| compound | space group | system | theory | remark | result | experiment |
|---|---|---|---|---|---|---|
| Ga7Cu2Y3 | R-3m | neutral interstitial boron, 48-atom cell | DFT-PBEsol | - | mean density of states in a window of roughly ±0.4 eV centred on E_F 0.328 states/eV per atom | - |
| AlIn3P2As2 | Fmm2 | - | DFT (r2SCAN) | - | bulk modulus K 68 GPa | - |
| Al6Ni3PtCo2 | P2/m | (100)-oriented surface, 12.2 Å film | DFT (r2SCAN) | - | E_vac − E_F 4.8 eV | - |
| Zn8Pd | I4/mmm | magnesium incorporated on the zinc sublattice (next to 2 Pd and 10 Zn), 1 in 24 | DFT-PBEsol | - | energy of substitution -0.1 eV | - |
| InSr3O | Pm-3m | silicon incorporated on the indium sublattice, 1 in 7 | DFT-PBEsol | doubtful: the average over energy may be far from the value at the Fermi level itself, and can even change the other way | mean density of states in a window of roughly ±0.4 eV centred on E_F 0.623 states/eV per atom | - |
| tarbuttite (HZn2PO5) | - | antimony incorporated on the zinc sublattice (site 2 of 2), 12.5% Sb | DFT (LDA) | - | total magnetization of the cell 1 μB; largest single-site spin moment (m_max) 0.827 μB | - |
| ThSrK2Se4 | P2/m | neutral vacancy on the selenium sublattice (next to 3 K, 1 Sr and 2 Th), 32-atom cell, from the pure elements | SevenNet-0 (machine-learned potential) | - | formation energy E_f 2.9 eV | - |
| Ta2RhAl3 | P63/mmc | V substituting for Ta, 1 in 12 | DFT-PBEsol | - | energy of substitution 0.7 eV | - |
| Al2Zn3Ag3 | C2/m | (010)-oriented surface, 4.6 Å film | DFT (r2SCAN) | - | average distance from each atom to its closest neighbor 2.702 Å; slab thickness d between the centres of the outermost atoms 2.652 Å; minimum interatomic distance 2.631 Å | - |
| Nb6InS8 | P3 | Se substituting for S (site 4 of 4), 12.5% Se | DFT-PBEsol | - | mean density of states in a window of roughly ±0.4 eV centred on E_F 0.361 states/eV per atom | - |
| Ge6SiC | Cm | (010)-oriented surface, 7.5 Å film | hybrid DFT (HSE06) | - | ionization potential (IP) 4.9 eV | - |
| Mn2NbTa3 | - | thin film exposing the (110) face, about 9 Å thick ({110} on the underlying cubic axes), with Re for the outermost Mn | DFT-PBEsol | - | mean density of states in a window of roughly ±0.2 eV centred on E_F 0.890 states/eV per atom | - |
| Pt2Mg | I4_1/amd | zinc incorporated on the magnesium sublattice, 1 in 8 | DFT-PBEsol | - | energy of substitution 0.8 eV | - |
| TaW2MoAs6 | Cm | neutral W vacancy (6-fold site), 30-atom cell | DFT (r2SCAN) | - | mean outward relaxation of the nearest neighbours around the defect -0.025 Å; maximum displacement of a host atom from its unrelaxed position 0.134 Å | - |
| Li2SeI6 | R-3 | free-standing 2D crystal, 3 layers | HSE06+D3 | - | electron affinity 4.4 eV | - |
| Mg3Si2 | P4/mbm | - | hybrid DFT (HSE06) | - | calculated electronic band gap 0.0 eV | - |
| Ir3Ca5S6O6 | P-62m | - | PBEsol+SOC | - | mean density of states in a window of roughly ±0.4 eV centred on E_F 0.527 states/eV per atom; largest single-site spin moment (m_max) 0.401 μB; magnitude of the largest atomic orbital magnetic moment 0.164 μB | - |
| Ti3CrN4 | R-3m | neutral Ti vacancy (site 2 of 2), 32-atom cell, from the pure elements | hybrid DFT (HSE06) | doubtful: it includes the strain energy of another functional's geometry | formation energy E_f 3.2 eV | - |
| Y3MgO | R-3m | cadmium incorporated on the magnesium sublattice, 1 in 7 | DFT-PBEsol | - | energy of substitution -0.7 eV | - |
| UPd2Ge2 | I4/mmm | (100) surface, 6.1 Å film | DFT (LDA) | not the ground state; doubtful: it includes the strain energy of another functional's geometry | E_surf 1.8 J/m² | - |
| stannite CdCu2SiTe4 | I-42m | tungsten incorporated on the cadmium sublattice, 1 in 4 | r2SCAN+rVV10 | doubtful: it includes the strain energy of another functional's geometry | energy of substitution 4.1 eV | - |
| PbFCl-type NdSF | - | (100)-oriented surface, 5.8 Å film | DFT (r2SCAN) | doubtful: the cell isn't fully relaxed | magnetic moment per atom 1.0 μ_B/atom | - |
| Sb2SnSe5 | P1 | neutral Se vacancy (site 2 of 5), 32-atom cell, from the pure elements | r2SCAN+D3(BJ) | - | formation energy E_f 1.0 eV | - |
| B1 ZrC | - | molybdenum incorporated on the zirconium sublattice, 1 in 16 | DFT-PBEsol | - | energy of substitution 1.8 eV | - |
| Hg2CdMgTe4 | R3m | (11-20)-oriented surface, 11.5 Å film | HSE12 | - | calculated minimum direct band gap 1.828 eV | - |
| SnGe7 | Pm | neutral vacancy on the germanium sublattice (site 9 of 14), 32-atom cell | hybrid DFT (HSE06) | doubtful: a label or description may not fit the structure that was computed | mean density of states in a window of roughly ±0.4 eV centred on E_F 0.139 states/eV per atom | - |
| Be2LiNaAs2 | P-3m1 | neutral interstitial beryllium, 54-atom cell, from the pure elements | MACE-MPA-0 (machine-learned potential) | - | formation energy E_f 1.3 eV | - |
| NiPd4 | - | thin film exposing the (001) face, about 9 Å thick ({100} on the underlying cubic axes), with Pt for the outermost Pd | PBEsol+DMFT | - | largest lasting magnetic moment of any d shell in the paramagnetic regime 0.593 μB; largest instantaneous d-shell moment m_inst 1.057 μB; QP mass enhancement 1.405 | - |
| MoHfAs | P-62m | - | DFT-PBEsol | - | bulk modulus K 201 GPa | - |
| Au2ThK2Te4 | C2/m | (100)-oriented surface, 8.1 Å film | revTPSS | - | electron affinity 3.7 eV | - |
| BiNa3 | P-3c1 | (0001)-oriented surface, 14.4 Å film | HSE12s+SOC | doubtful: the gap is so narrow that the bands may be crossed or inverted | calculated minimum direct band gap 0.043 eV | BiNa3 (P63/mmc): band gap = 0.36 eV (film, 1 layer, 5 K, scanning tunnelling spectroscopy) |
| Bi2Sn2KRb | P3m1 | antimony incorporated on the bismuth sublattice (site 2 of 2), 1 in 8 | DFT (r2SCAN) | - | energy of substitution -0.2 eV | - |